Calculated properties

| Formula | Space group | System | measured | Method | Remark | Result |
|---|---|---|---|---|---|---|
| Bi$_{2}$MgO$_{4}$ | #12 | Bi$_{\mathrm{Mg}}$ defect | - | DD-RSH-CAM | - | transition level above valence band (+3/+1) 1.83 eV; transition level below conduction band (+3/+1) 2.24 eV |
| zircon-type yttrium phosphate | - | C$_{\mathrm{O}}$ defect, at the defect's most favorable μ limit | - | r2SCAN with HSE06 band edges | further charges may be stable | formation energy with Fermi level in mid gap 4.34 eV |
| SrCuTe$_{0.733}$S$_{0.267}$F | #129 | statistically disordered mixed crystal | - | HSE06 | - | calculated band gap with spin-orbit coupling 2.42 eV; calculated gap bowing 0.48 eV |
| (001)-oriented double perovskite Sr$_{2}$GdSbO$_{6}$ surface | - | O termination above 2 Sr and, on the other side, 2 O termination above GdSb | - | r2SCAN | - | mean surface energy 1.18 J/m²; filled surface states above valence top 0.42 eV; empty surface states below conduction bottom 1.31 eV; mean tensile surface stress averaged over directions 1.0 N/m |
| (110)-oriented Ca$_{2}$Si$_{5}$N$_{8}$ surface | #9 | SiN (out of SiN$_{2}$) termination above N, from the bulk band edges | - | HSE06 | - | electron affinity 1.36 eV |
| weberite-type Y$_{3}$TaO$_{7}$ | #20 | - | volume 13.17 Å³/atom (diffraction) | r2SCAN | - | volume 13.3 Å³ per atom |
| (31-1)-oriented ordered Ba$_{0.25}$Sr$_{0.25}$Ca$_{0.5}$Se surface | #10 | BaSrCa$_{2}$Se$_{4}$ termination above BaSrCa$_{2}$Se$_{4}$, from the bulk band edges | - | r2SCAN+rVV10 | - | ionization energy 4.81 eV |
| (110)-oriented ThAu surface | #63 | Au termination above Th | - | r2SCAN | - | outer atoms move out from slab middle (Au) -0.35 Å |
| (101)-oriented SrAgSF surface | #129 | Sr termination above AgF, from the bulk band edges | - | HSE06 | - | ionization energy 3.87 eV |
| Hf6C5N | C2/m | - | - | r2SCAN | - | volume 12.3 Å³ per atom |
| calcite-type InBO3 | R-3c | C on O's site | - | r2SCAN with HSE06 band edges | further charges may be stable | transition level above valence band (0/-1) 3.04 eV; transition level below conduction band (0/-1) 1.67 eV |
| tetragonal ordered CuIn0.5Al0.5S2 | I-42m, #121 | In-site Tb, optimal growth conditions for forming the defect | - | r2SCAN with HSE06 band edges | - | formation energy with Fermi level in mid gap 0.81 eV |